DFT results

D022 TaPd3 was studied in r2SCAN, where its average volume per atom equals 15.2 Å³/atom. Experimentally, it has a volume of 15.01 Å³/atom (diffraction).